DFT results

- W, uniaxial strain ε = -1.5% along [111]: SCAN+rVV10 atomic volume 16 Å^3/atom; vs experiment: unstrained W (Im-3m): volume 15.85 Å³/atom (diffraction)
- Ga2NP3Sb2 (space group #156): DFT (r2SCAN) near-Fermi-level density of states (DOS, window half-width ≈ 0.2 eV) 0.183 states/eV per atom
- PtCo3Ni (space group R3m), -0.75% uniaxial strain along [010]: EAM (force field) strain energy E_s 0.326 meV/atom, uniaxial normal stress (compression negative) -1.197 GPa
- GaGdRh (space group #12): PBEsol+DMFT (remark: 4f levels left out) calculated band-gap energy 0.0 eV